Computed values

* cobalt aluminide (CoAl), (110)-oriented film, thickness of about 10 Å, with substitution of the outermost Al by Ti: r2SCAN+rVV10 density of states within about 0.2 eV of the Fermi level 0.937 states/eV per atom
* ZrNbO4 (space group P-4m2): RPBE volume 11.5 Å³ per atom
* SnSi5Ge5C (space group No. 6): DFT-PBE density of states within about 0.4 eV of the Fermi level 0.115 states/eV per atom
* TaWSi4 (010) surface (space group No. 65), 8.0 Å thick layer: DFT-PBEsol work function 4.30 eV
* NbMoS2Se2 (space group No. 187), point defect P_S, substituted fraction x = 1/8: GFN1-xTB (tight binding) density of states within about 0.4 eV of the Fermi level 0.557 states/eV per atom
* ordered ZnS0.5Se0.5 (space group No. 160), point defect As_S, substituted fraction x = 1/7: DFT-PBEsol substitution energy 2.40 eV
* VPBr (space group No. 186): PBE+D3(BJ) density of states within about 0.2 eV of the Fermi level 0.845 states/eV per atom, spin polarisation near the Fermi level -26.44 %, largest spin moment on one atom 0.311 μB
* ordered Ga0.8Al0.2Sb (11-20) surface (space group No. 160), 6.6 Å thick layer: PBEsol+D3 (remark: doubtful: it includes the strain energy of another functional's geometry) surface energy 0.75 J/m²
* PtTe (space group No. 166), point defect Bi_Te, substituted fraction x = 1/14: rev-vdW-DF2 density of states within about 0.4 eV of the Fermi level 0.469 states/eV per atom
* palladium(II) bromide (PdBr2) (space group No. 166), free-standing 2D crystal, 2 monolayers: DFT (LDA) cleavage energy 0.34 J/m²
* zinc-blende gallium nitride (110) surface, 4.8 Å thick layer: vdW-DF (remark: doubtful: it includes the strain energy of another functional's geometry) surface energy 1.84 J/m²
* tantalum pentoxide (Ta2O5) (space group No. 65), (110) slab, 3.7 Å thick layer: HSE06@PBE ionization potential 8.02 eV
* Sc2AlAs3 (001) surface (space group No. 71), 17.2 Å thick layer: DFT-PBE surface energy 1.09 J/m²
* CoSi, (110) film, about 10 Å thick, with Ir for the outermost Co: WC net magnetic moment 0.17 μB per atom
* B1 potassium fluoride: PET-MAD-S 1.6+D3(BJ) (machine-learned potential) volume 18.5 Å³ per atom [measured: volume = 19.11 Å³/atom (diffraction)]
* In2Ga2SSe3 (space group Cm): PET-OMAD-S+D3(BJ) (machine-learned potential) (remark: without LO-TO splitting) highest zone-center phonon frequency 298 cm⁻¹
* SrCd, (110)-oriented film, approximately 11 Å thick: LDA (VWN) density of states within about 0.2 eV of the Fermi level 0.902 states/eV per atom
* ZnGeBr6 (space group No. 146): PBE+D3(BJ) shear modulus (Hill average) 9.04 GPa, Young's modulus (Hill average) 22.96 GPa, elastic constant C11 45.12 GPa, elastic constant C12 17.65 GPa, elastic constant C13 4.14 GPa
* Zn2GaAl3O8 (space group R-3m), neutral Zn-on-Al antisite, 28-atom cell: r2SCAN+D3(BJ) calculated widest gap near the Fermi level 3.281 eV, calculated gap between filled and empty levels 0.000 eV
* GeSnO4 (space group Cmmm): HSE06@PBE calculated smallest direct gap 2.348 eV
* ordered SnS1.5Te0.5 (space group No. 156), point defect v_Sn[0] (next to 6 S), relative to the pure elements, supercell of 24 atoms: DFT (LDA) (remark: doubtful: the cell, or its vacuum, may be too small for this result) formation energy 3.18 eV
* boron nitride (BN) (space group No. 187), free-standing 2D crystal, 3 monolayers: rev-vdW-DF2 cleavage energy 0.38 J/m²
* Bi4Se3SCl4 (space group No. 6): MACE-MPA-0+D3(BJ) (machine-learned potential) elastic Debye temperature 142.3 K
* ZnSiCS, (11-20)-oriented film, thickness ≈ 8 Å, indices referred to the ordered cell, Te substituted for the outermost S: vdW-DF ionization potential 4.17 eV